## CoFeF6 [P-1]
r²SCAN+U results
V/N: 12.3 Å^3/atom

## KRuTeO6 [P312]
r²SCAN results
V/N: 15.5 Å^3/atom

## CaGa2Te4 [Cccm]
r²SCAN+rVV10 results
V/N: 31.1 Å^3/atom

## Ti2CuSi2 [C2/m]
r²SCAN results
V/N: 14.2 Å^3/atom

## KHC4O4Cl2 [P1]
r²SCAN results
V/N: 14.7 Å^3/atom
observed: volume 14.36 Å³/atom (170 K, diffraction)

## Ca2Ag5Zn4 [Fmmm]
r²SCAN results
V/N: 20.2 Å^3/atom

## Tl2H2Te [R-3m]
r²SCAN+rVV10 results
V/N: 24.1 Å^3/atom

## RbCO2N4 [C2/c]
r²SCAN results
V/N: 14.2 Å^3/atom
observed: volume 13.92 Å³/atom (153 K, diffraction)

## PdPt3Cu2 [P-3m1]
r²SCAN results
V/N: 14.1 Å^3/atom

## La5Pd2Au [I4/mcm]
r²SCAN results
V/N: 28.4 Å^3/atom

## La5NiFe4O15 [C2/m]
r²SCAN+U results
V/N: 12.0 Å^3/atom

## K3Na3VBr8 [R-3m]
r²SCAN+U+rVV10 results
V/N: 30.9 Å^3/atom

## Ba2Ag7Zn2 [C2/m]
r²SCAN results
V/N: 24.0 Å^3/atom

## ZrIn5 [P4/mmm]
r²SCAN results
V/N: 25.0 Å^3/atom

## Eu2LuS3 [P-3m1]
r²SCAN results
V/N: 22.9 Å^3/atom

## CaB2S4 [R-3]
r²SCAN results
V/N: 20.9 Å^3/atom

## Rb2Y2SnO6 [C2/m]
r²SCAN results
V/N: 17.7 Å^3/atom

## BaSrCuSi3 [Fmmm]
r²SCAN results
V/N: 24.0 Å^3/atom

## C10H11MnO3 [P21/m]
r²SCAN+rVV10 results
V/N: 9.4 Å^3/atom

## Rb3AgHg2F9 [P-3m1]
r²SCAN results
V/N: 18.0 Å^3/atom

## Li4RhGeO6 [C2]
r²SCAN results
V/N: 8.7 Å^3/atom

## CsCuPuCl6 [C2]
r²SCAN+U+rVV10 results
V/N: 29.9 Å^3/atom

## NiMn5(PO4)6 [R3]
r²SCAN+U results
V/N: 11.7 Å^3/atom

## LaPtAg [Cmcm]
r²SCAN results
V/N: 23.4 Å^3/atom